| Compound | Symmetry | Case | Functional | Remark | Result | expt. |
|---|---|---|---|---|---|---|
| Eu2Zn2Sb2O | P-4m2 | - | PBE | - | density 7.11 g/cm³; energy above competing phases 106 meV/atom; cohesive energy 3.14 eV/atom; states at Fermi level 0.63 per eV per atom | - |
| Fr2AgTaS4 | Fddd | - | r2SCAN+rVV10 | - | net moment 0.00 μB/atom | - |
| TaReOsSi | F-43m | - | r2SCAN | - | density 16.73 g/cm³; energy above competing phases 107 meV/atom; cohesive energy 7.43 eV/atom; states at Fermi level 0.08 per eV per atom | - |
| K2InAlTe4 | I-4 | - | r2SCAN | - | theoretical least direct gap 2.10 eV | - |
| Ce2U4Co9B4 | P6/mmm | - | r2SCAN | the magnetic order is undecided | largest atomic moment 1.42 μB; magnetisation 0.02 T; size of the spin polarisation at Fermi level 12 % | - |
| Ti2Ni2GeSi | P-4m2 | - | r2SCAN | - | net moment 0.00 μB/atom | - |
| Rb2Mn3Cl8 | P-3m1 | - | r2SCAN+rVV10 | - | largest atomic moment 4.37 μB; magnetisation 0.00 T; lead of parallel spins over the best other order -55 meV per magnetic atom | - |
| normal spinel Mg2SnO4 | - | - | r2SCAN | - | net moment 0.00 μB/atom | - |
| Ti3Fe5Co4Al4 | P-43m | - | r2SCAN | - | density 6.76 g/cm³; energy above competing phases 66 meV/atom; cohesive energy 4.78 eV/atom; states at Fermi level 0.18 per eV per atom | - |
| HfRe | Pm-3m | - | r2SCAN | - | density 17.45 g/cm³; energy above competing phases 16 meV/atom; cohesive energy 7.29 eV/atom; states at Fermi level 0.66 per eV per atom | - |
| Fe6Zn2C | Fm-3m | - | r2SCAN | - | density 7.70 g/cm³; energy above competing phases 78 meV/atom; cohesive energy 4.22 eV/atom; states at Fermi level 0.49 per eV per atom | - |
| NiMnS2 | Pmma | - | r2SCAN | - | largest atomic moment 4.13 μB; magnetisation 0.00 T; lead of parallel spins over the best other order -269 meV per magnetic atom | - |
| FeSbO4 | P-42_1m | - | r2SCAN+U | - | spin polarisation of a current along its best direction 0.0 %; largest altermagnetic splitting 0.00 eV; mean altermagnetic splitting 0.000 eV; lead of the best altermagnetic order over the best other -1.0 meV per magnetic atom | - |
| pyrite-type SiP2 | Pa-3 | - | r2SCAN | - | density 3.19 g/cm³; energy above competing phases 14 meV/atom; cohesive energy 3.96 eV/atom; states at Fermi level 0.12 per eV per atom | - |
| Sc2Ti2C | P-3m1 | - | r2SCAN | - | energy of formation -0.38 eV/atom | - |
| Tl5Tm2Bi3Te10 | P2/m | - | r2SCAN+rVV10 | 4f levels left out | theoretical band gap 0.39 eV | - |
| hexagonal BaF2 | - | - | HSE06 | - | net moment 0.00 μB/atom | - |
| Na2HfTeO6 | R-3 | - | r2SCAN+rVV10 | - | energy of formation -2.32 eV/atom | - |
| Tl2HfSe3 | P21/m | - | r2SCAN+rVV10 | - | theoretical band gap 0.74 eV | - |
| TiMoB2 | Amm2 | - | PBE | - | energy of formation -0.82 eV/atom | - |
| Nb2VAlB8 | P6/mmm | - | r2SCAN | - | shear modulus 188 GPa; Young's modulus 453 GPa | - |
| Ca2CrVO6 | P2_1/c | - | PBE | - | density 4.30 g/cm³; energy above competing phases 50 meV/atom; cohesive energy 5.81 eV/atom | - |
| Mg4Rh7As6 | Im-3m | - | r2SCAN | - | net moment 0.00 μB/atom | - |
| W7Ir11Zn2 | Pmm2 | - | PBE | - | shear modulus 162.9 GPa | - |
| BaIn2P2 | P6_3/mmc | - | r2SCAN | - | net moment 0.00 μB/atom | - |
| Cu3BI6 | C2 | nonmagnetic calculation | HSE06+D3 | - | volume 28.2 Å³/atom | - |
| Ba2RhIrN2 | P4/mmm | - | r2SCAN | - | net moment 0.00 μB/atom | - |
| C3N4 | P-43m | - | r2SCAN | - | density 3.76 g/cm³; cohesive energy 5.33 eV/atom | C3N4 (cubic (c-C3N4), primitive): density 2.62 g/cm³ (X-ray density, recovered to ambient, X-ray diffraction) |
| CaMn4O8 | Pmmn | - | r2SCAN+U | - | net moment 0.00 μB/atom | - |
| Cs2PdBr3Cl | Amm2 | - | r2SCAN+rVV10 | - | energy of formation -1.45 eV/atom | - |
| BeSiN2 | Pmc21 | - | r2SCAN | - | volume 8.3 Å³/atom | BeSiN2 (Pna21): volume 8.36 Å³/atom (diffraction) |
| LaPt2Au3 | P6/mmm | nonmagnetic calculation | r2SCAN | - | volume 20.0 Å³/atom | - |